Simulation summary

compound & space group & case & method & remark & theoretical bandgap energy [eV] & lab value \\
\hline
La4InSbS9 & P4_12_12 & geometry optimized with r2SCAN & r²SCANh & - & 3.3 & optical gap = 2.07 eV \\
KCu4AsS4 & P2_1 & geometry optimized with r2SCAN & r²SCAN0 & - & 3.1 & - \\
Ba2CoWO6 & Fm-3m & - & HSE06, corrected for spin-orbit coupling & - & 3.0 & optical gap = 2.32 eV (powder, surface photovoltage at room temperature) \\
hashemite (BaCrO4) & - & - & DFT-PBE & - & 2.9 & band gap = 2.63 eV (powder, UV-visible diffuse reflectance) \\
Ba2HgS5 & Pnma & r2SCAN+rVV10 optimized structure & PBEsol-1/2 & - & 1.8 & - \\
NaClO3 & P213 & - & revTPSS & - & 5.9 & - \\
rhodochrosite (MnCO3) & - & - & optB86b-vdW & - & 2.2 & - \\
orthorhombic Ag2SO4 & - & - & r²SCANh & - & 2.7 & optical gap = 3.86 eV (at room temperature, by diffuse reflectance, on a polycrystalline sample) \\
AlH3 & R-3c & - & HSEsol & - & 3.6 & optical gap = 3.72 eV (powder, UV-vis diffuse reflectance absorption edge) \\
Tl4Ta2S11 & P-1 & r2SCAN+rVV10 optimized structure & PBE0 & - & 2.8 & - \\
BiCuOSe & P4/nmm & on the r2SCAN structure & DD-r²SCANH & without spin–orbit coupling, which may invert its bands & 1.0 & band gap = 0.82 eV (powder, infrared diffuse reflectance) \\
cubic CeO2 & - & geometry optimized with r2SCAN & r²SCAN0 & - & 4.5 & band gap = 3.23 eV (fluorite, diffuse reflectance) \\
Rb3Nb2AsSe11 & Cc & r2SCAN+rVV10 optimized structure & DD-RSH-CAM with spin-orbit coupling & - & 2.3 & - \\
CaTaO2N & Pmc2_1 & geometry optimized with r2SCAN & evGW0 & - & 3.1 & CaTaO2N (perovskite, Pnma): band gap = 2.4 eV \\
Ag3CuS2 & I4_1/amd & - & r²SCANh & - & 1.0 & band gap = 1.05 eV (tetragonal, 298 K, direct, approximate value) \\
RbAuCl4 & C2/c & r2SCAN+rVV10 optimized structure & PBEsol-1/2 & - & 2.1 & optical gap = 2.37 eV (layered ABX4 type, monoclinic, powder absorption spectroscopy) \\
willemite (Zn2SiO4) & - & - & HSE06+D3 & - & 4.9 & band gap = 5.4 eV (willemite) \\
NaCl-type BaS & - & r2SCAN+rVV10 optimized structure & G0W0 from HSE06 & - & 4.1 & band gap = 3.78 eV (rock salt, indirect) \\
Re2O7 & P212121 & - & PBE0 & it relaxed far from the starting structure & 5.2 & - \\
Li2ZnGe & F-43m & geometry optimized with r2SCAN & HSE06 with spin-orbit coupling & - & 0.3 & - \\
chalcostibite CuSbS2 & Pnma & - & r²SCAN0 & - & 2.4 & band gap = 1.5 eV \\
alpha-LiIO3 & - & - & HSE06, corrected for spin-orbit coupling & - & 5.3 & band gap = 4.43 eV (experimental indirect gap at room temperature) \\
alpha-Na2IrO3 & - & - & HSE06+D3 & - & 1.1 & optical gap = 0.34 eV (onset of Mott gap, approximate) \\
zero-dimensional perovskite Cs4PbBr6 & R-3c & r2SCAN+rVV10 optimized structure & DD-r²SCANH with spin-orbit coupling & - & 5.3 & optical gap = 3.6 eV (powder, 295 K, diffuse reflectance) \\